Al<sub>2</sub>Sn (P6<sub>2</sub>22) by DFT (LDA) => average DOS within approximately ±0.2 eV of the Fermi level 0.496 states/eV per atom
2H-CSi, (0001) biaxial strain, ε<sub>∥</sub> = +1.5%, ε<sub>⊥</sub> = 0 by DFT (PBEsol) (remark: without LO-TO splitting) => highest Γ-point phonon frequency 811 cm^-1; vs observed: unstrained CSi (3-layer polytype, F-43m): highest zone-centre phonon 795 cm⁻¹ (Raman)
N<sub>3</sub>Na<sub>3</sub>W (Cc), +1% isotropic strain within the (010) plane by DFT (PBE) => maximum first-shell Na–neighbour separation r<sub>max</sub> 2.832 Å, relative change in the (010) interplanar spacing -0.926 %
perovskite RbMnF3 (Pm-3m), -1% biaxial strain in the (001) plane by CHGNet 0.3.0 (machine-learned potential) => energy difference ΔE with respect to the unstrained lattice 1.274 meV atom⁻¹, ⟨σ<sub>∥</sub>⟩ (tension positive) -1.294 GPa